Computed values

Q: What does DFT-PBEsol give for rhombohedral Cd$_{4}$S$_{2}$SeTe (space group No. 160) (biaxial ε$_{∥}$ = -2%, (0001) plane)?
A: The lattice parameter a is 4.195 angstrom, the cell length c is 42.88 angstrom, the mass per unit volume is 5.490 g cm⁻³, the mean nearest-neighbor separation is 2.561 angstrom, the smallest first-neighbour distance of cadmium is 2.499 angstrom and the longest Cd–neighbour distance in the first coordination sphere is 2.799 angstrom.

Q: What does GFN1-xTB (tight binding) give for Si2GeSn (space group P3m1)?
A: The lowest optical phonon frequency at Γ (imaginary shown as negative) is 49.74 cm⁻¹.

Task: estimate the DFT-HSE06 result for a 2D sheet of CoC$_{2}$N$_{2}$S$_{2}$.
Answer: magnetic moment 0.14 μB/atom

Task: estimate the DFT-PBEsol result for tetragonal strontium titanium trioxide (SrTiO$_{3}$) (space group No. 99) (remark: doubtful: it includes the strain energy of another functional's geometry).
Answer: formation energy -3.23 eV/atom
In experiments on SrTiO3 (Pm-3m), the formation enthalpy is -1672.4 kJ/mol (298 K).

Task: estimate the WC result for rhombohedral RbHg$_{2}$BO$_{3}$F$_{2}$ (space group No. 155) (remark: doubtful: it includes the strain energy of another functional's geometry).
Answer: formation energy -1.53 eV/atom

Task: estimate the DFT-PBE result for trigonal ZrPtS$_{4}$ (space group No. 156).
Answer: CBM effective mass 0.59 mₑ

Task: estimate the vdW-DF-C09 result for Ni3Au3Sn2 (space group R3m) (at 20 GPa).
Answer: average DOS within approximately ±0.2 eV of the Fermi level 0.439 states/eV per atom

Q: What does DFT-PBE give for trigonal SnGe$_{2}$Se$_{3}$ (space group No. 164) (biaxial ε$_{∥}$ = +1%, (0001) plane)?
A: The atomic volume is 24.6 Å3/atom.

Q: What does DFT-PBE give for Mg3ZnO4 (space group Pm-3m)?
A: The atomic volume is 9.8 Å3/atom.

Task: estimate the DFT-r2SCAN result for monoclinic BaCoCrF$_{7}$ (space group No. 15).
Answer: magnetic moment 0.00 μB/atom

Q: What does DFT-HSE06 give for rhombohedral Pb$_{4}$S$_{3}$Se (space group No. 166) (biaxial ε$_{∥}$ = -1.5%, (0001) plane)?
A: The calculated minimum direct energy gap is 0.615 eV.

Q: What does DFT-PBE give for rhombohedral CdIn (space group No. 166)?
A: The formation energy is 0.02 eV/atom.

Q: What does DFT-r2SCAN give for alpha-Zr (space group P63/mmc) (+3% biaxial strain in the (10-10) plane)?
A: The atomic volume is 24.4 Å3/atom.
In the lab, unstrained Zr (P63/mmc) shows a volume of 23.28 Å³/atom (diffraction).

Q: What does PET-OMAD-S (machine-learned potential) give for monoclinic MgZnW$_{2}$O$_{8}$ (space group No. 3)?
A: The K$_{0}$ is 146 GPa.

Q: What does DFT (LDA) give for sellaite (magnesium difluoride) (biaxial ε$_{∥}$ = +0.5%, (001) plane)?
A: The atomic volume is 10.8 Å3/atom.
Measurements on unstrained MgF2 (P42/mnm) find a volume of 10.73 Å³/atom (diffraction).

Task: estimate the DFT-PBEsol result for trigonal PbSi$_{3}$Ge$_{4}$ (space group No. 156).
Answer: mass per unit volume 5.163 g cm⁻³, mean nearest-neighbor separation 2.436 angstrom, lattice parameter a 4.010 angstrom, cell length c 26.88 angstrom and average nearest-neighbor distance at the 4-coordinate Pb site 2.652 angstrom

Task: estimate the DFT-PBEsol result for B2 TiPt (space group Pm-3m) (at 6 GPa).
Answer: atomic volume 15.0 Å3/atom
Measurements on TiPt (Pm-3m) at ambient pressure find a volume of 16.26 Å³/atom (diffraction).

Q: What does DFT-PBEsol give for C49 titanium disilicide (biaxial ε$_{∥}$ = +0.75%, (001) plane)?
A: The atomic volume is 14.1 Å3/atom.
Measurements on unstrained TiSi2 (Fddd) find a volume of 14.14 Å³/atom (diffraction).

Task: estimate the SevenNet-l3i5 (machine-learned potential) result for tetragonal Th$_{2}$Al (space group No. 140) (remark: without LO-TO splitting).
Answer: highest Γ-point phonon frequency 233 cm⁻¹

Task: estimate the DFT-PBEsol result for tetragonal RuCoNiSi$_{6}$ (space group No. 107) (at 3 gigapascals).
Answer: volume change -1.606 %

Task: estimate the MACE-MPA-0 (machine-learned potential) result for a 2D sheet of ferrous telluride (FeTe) (remark: without LO-TO splitting).
Answer: highest Γ-point phonon frequency 248 cm⁻¹

Task: estimate the DFT-PBEsol result for trigonal Fe$_{3}$Mn$_{6}$GeSi$_{2}$ (space group No. 164) (biaxial ε$_{∥}$ = -1.5%, (0001) plane) (remark: doubtful).
Answer: strain energy 8.811 meV atom⁻¹

Q: What does DFT-PBE give for orthorhombic Ge$_{3}$TiO$_{8}$ (space group No. 71)?
A: The m$_{h}$* (harmonic average over directions) is 1.510 mₑ.

Q: What does PBE+D3(BJ) give for rhombohedral InGaAsSb (space group No. 160) (biaxial ε$_{∥}$ = -1.5%, (0001) plane)?
A: The average DOS within approximately ±0.2 eV of the Fermi level is 0.127 states/eV per atom, the strain energy is 4.018 meV atom⁻¹ and the average in-plane stress (tensile positive) is -1.454 GPa.

Task: estimate the PET-OMAD-S (machine-learned potential) result for rhombohedral ZrHf$_{2}$N$_{4}$ (space group No. 160).
Answer: atomic volume 13.1 Å3/atom

Q: What does DFT-PBEsol give for Cu2O3 (space group Pn-3m) (on the lattice of Ag2O3)?
A: The magnetic moment is 0.00 μB/atom.

Q: What does DFT (LDA) give for orthorhombic In$_{2}$BSbAs$_{2}$ (space group No. 44) (biaxial ε$_{∥}$ = -1.5%, (001) plane)?
A: The strain energy is 3.801 meV atom⁻¹ and the average in-plane stress (tensile positive) is -1.724 GPa.

Q: What does DFT-PBEsol give for Pb2SSe (space group C2/m)?
A: The mass per unit volume is 8.103 g cm⁻³, the mean nearest-neighbor separation is 2.977 angstrom, the lattice parameter a is 14.06 angstrom, the lattice constant b is 4.238 angstrom, the cell length c is 7.338 angstrom and the lattice parameter β (conventional cell) is 100.0 °.

Task: estimate the DFT-PBEsol result for HfPb5C3Ge3 (space group P3m1).
Answer: average DOS within approximately ±0.4 eV of the Fermi level 0.485 states/eV per atom

Task: estimate the DFT-PBE result for half-Heusler TaFeSb (space group F-43m) (-3% uniaxial strain along [110]).
Answer: lowest optical phonon frequency at Γ (imaginary shown as negative) 172.1 cm⁻¹, mean clamped-ion dielectric constant 21.36 and static refractive index n(0) averaged over directions 4.622

Q: What does DFT-PBEsol give for rock-salt MgSe (space group Fm-3m) (+1.5% uniaxial strain along [110])?
A: The atomic volume is 20.4 Å3/atom.

Task: estimate the SevenNet-0+D3(BJ) (machine-learned potential) result for orthorhombic sodium lanthanum titanate (NaLaTi$_{2}$O$_{6}$) (space group No. 38) (biaxial ε$_{∥}$ = +1.2%, (010) plane).
Answer: atomic volume 11.9 Å3/atom